Computed values

HSE predicts that a neutral vanadium-on-Si antisite defect (next to 5 Si, 2 Ti and 3 V) in Si6 Ti2 V1 in No. 21 (36-atom cell) has a density of electronic states g(E) within roughly 0.4 eV on either side of the Fermi level of 0.299 states/eV per atom.
HISS predicts that Cu at the Ni position in Al2 Fe1 Ni1 in No. 123 (1 in 8) has a density of electronic states g(E) within roughly 0.4 eV on either side of the Fermi level of 0.203 states/eV per atom.
DFT-LDA gives the (110) surface of Na2LiRhH6 in Fm-3m (5.1 Å film) an electron affinity χ of 2.26 eV.
GGA-PBEsol predicts that the (100) surface plane of Fe1 Sc1 Si1 in No. 139 (7.7 Å film) has a net magnetization of 0.20 μB/atom.
GGA-PBEsol gives AlB2-type chromium diboride a net magnetization of 0.22 μB/atom.
vdW-DF-C09 gives a nanosheet of platinum(IV) sulfide an IP of 6.39 eV.
DD-r2SCANH predicts that the neutral Rb vacancy in Na1 O1 Rb1 in No. 129 (24-atom cell) has a theoretical maximum gap around the Fermi energy of 2.821 eV, a theoretical E_LUMO − E_HOMO of 1.590 eV, a cell spin magnetic moment of 1 μB and a maximum local spin moment of 0.694 μB.
HISS gives C substituting for N (next to 2 Hf and 4 Zr) in Hf2Zr2N3 in P-1 (1 in 12) a density of electronic states g(E) within roughly 0.4 eV on either side of the Fermi level of 0.302 states/eV per atom.
r2SCAN+D3(BJ) predicts that the neutral Nb vacancy in Ba1 Nb2 O6 Ti2 in No. 123 (33-atom cell, from the pure elements) has a defect formation enthalpy ΔHf of 2.63 eV.
r²SCAN predicts that La2 P1 Sr1 in No. 160 has a density of electronic states g(E) within roughly 0.2 eV on either side of the Fermi level of 1.356 states/eV per atom and an avg. Fermi velocity vF of 1.978 10⁵ m/s.
GGA-PBEsol gives the (010) surface of Ga2O3 in Pbcn (10.0 Å film) an electron affinity χ of 5.74 eV. Experimentally, Ga2O3 (β) has an electron affinity of 4 eV (bulk).
LAK gives B2 Cd1 in No. 191 a density of electronic states g(E) within roughly 0.4 eV on either side of the Fermi level of 0.217 states/eV per atom.
WC gives Fe8 Ga1 Sc3 in No. 160 (remark: doubtful: it includes the strain energy of another functional's geometry) a formation energy from the elements of -0.26 eV per atom.
r²SCAN gives Cd1 Hg1 Te5 Zn3 in No. 160 a formation energy from the elements of -0.47 eV per atom.
HSE predicts that Cd at the Tl position (site 1 of 2) in I6 La1 Rb1 Tl2 in No. 146 (1 in 6) has a substitution energy E_sub of 1.40 eV.
HSE predicts that B at the C position (site 2 of 4) in C2 Si3 Sn1 in No. 156 (1 in 12) has a density of electronic states g(E) within roughly 0.4 eV on either side of the Fermi level of 0.043 states/eV per atom.
r²SCAN predicts that the neutral Hg vacancy (next to 1 S, 1 Se and 2 Te) in Hg4 S1 Se2 Te1 in No. 1 (32-atom cell, from the pure elements) has a defect formation enthalpy ΔHf of 1.76 eV.
DD-RSH-CAM gives h-yttrium indium oxide a theoretical maximum gap around the Fermi energy of 4.770 eV and a theoretical E_LUMO − E_HOMO of 4.770 eV. As measured, it has a band gap of 3.8 eV (powder, diffuse reflectance edge).
r²SCAN gives the (111) surface plane of Br6 Rb2 Zr1 in No. 225 (6.1 Å film) an electron affinity χ of 3.43 eV.
GGA-PBEsol gives KGaS2 in Pna21 an electron effective mass of 0.37 m0.
mBEEF predicts that Cu1 Ni1 Sc1 Sn1 in No. 216 has a volume of 15.5 Å³/atom.
GGA-PBEsol gives the neutral Ni vacancy (site 3 of 3) in Al4 Ni5 Zr1 in No. 123 (40-atom cell) a density of electronic states g(E) within roughly 0.4 eV on either side of the Fermi level of 0.567 states/eV per atom.
r²SCAN predicts that the (11-20) surface plane of Ga4 In1 P1 Sb4 in No. 160 (4.3 Å film) has an average distance from each atom to its closest neighbor of 2.538 Å, an extent of the slab's atomic coordinates along the surface normal of 3.226 Å and a shortest interatomic distance of 2.291 Å.
HSE gives Al5 As1 P2 Sb2 in No. 44 a lattice constant a of 4.091 Å, a b of 20.48 Å and a lattice constant c of 5.780 Å.